## TaNbO$_5$ [P2/m], ε$_{biax}$ = +0.75% in the (001) plane
MACE-MPA-0 (machine-learned potential) results
remark: doubtful: it relaxed to a cell whose proportions differ from the given one's by over 8%
mean atomic volume: 17.7 A^3/atom

## Cd$_2$AsI [R$\bar{3}$m]
PBEsol results
mean atomic volume: 26.0 A^3/atom

## ordered Ga$_{1.5}$Al$_{0.5}$O$_3$ [R3], +2.4% [1$\bar{1}$00] uniaxial strain
PBEsol results
mean atomic volume: 9.5 A^3/atom

## ordered Hf$_{0.25}$Ti$_{0.75}$Si [Pmmm], ε$_{biax}$ = -1% in the (010) plane
PBEsol results
mean atomic volume: 14.7 A^3/atom

## Y2GaAlO6 [Cm]
SevenNet-l3i5+D3(BJ) (machine-learned potential) results
mean atomic volume: 12.2 A^3/atom

## delta-titanium dihydride
r²SCAN results
mean atomic volume: 7.1 A^3/atom
observed: volume = 7.42 Å³/atom (diffraction)

## silicon dioxide [I4$_1$/amd], ε$_{biax}$ = +1.5% in the (100) plane
revPBE results
mean atomic volume: 9.1 A^3/atom
observed: unstrained SiO2 (P3221): volume = 12.56 Å³/atom (diffraction)

## ordered Nb$_{0.5}$Ta$_{0.5}$ [Cmmm]
PBEsol results
mean atomic volume: 17.6 A^3/atom